Calculated properties

- ordered Ba$_{0.5}$Ca$_{0.5}$N$_6$ in No. 6: TPSS (remark: doubtful: it includes the strain energy of another functional's geometry) enthalpy of formation -0.1 eV/atom
- silver aluminum boride Ag$_3$AlB$_8$ in No. 191, at the lattice parameters of Mg$_3$AlB$_8$: r2SCAN calculated VBM–CBM gap 0.0 eV
- barium vanadium oxide Ba$_2$V$_3$O$_9$ in No. 4, +0.5% (001) biaxial strain: PBEsol magnetization M 0.1 μB/atom
- zinc-blende indium phosphide, (110)-plane biaxial strain: +2%, cell clamped out of plane: LDA strain energy E$_s$ 10.02 meV/atom, ⟨σ$_∥$⟩ (tension positive) 3.081 GPa
- intermetallic ScPtPd$_2$ in No. 123, external pressure of 10 GPa: r2SCAN minimum optical phonon frequency ω$_{min}$ at the Γ point (imaginary modes negative) 138.7 cm⁻¹
- C$_2$Si$_3$ in No. 8: PET-OMAD-S (machine-learned potential) average volume per atom 12 Å³ per atom
- ZrWS2Te2 in P3m1, at 2 GPa: r²SCAN+rVV10 average volume per atom 23 Å³ per atom
- diyttrium carbide electride in No. 166: r2SCAN cell length a 3.620 Å, c lattice constant 18.36 Å, density 4.538 g cm⁻³, average nearest-neighbor distance 2.487 Å, minimum pair distance r$_{min}$ around Y sites 2.487 Å [observed: a = 3.625, c = 17.964 Å (diffraction)]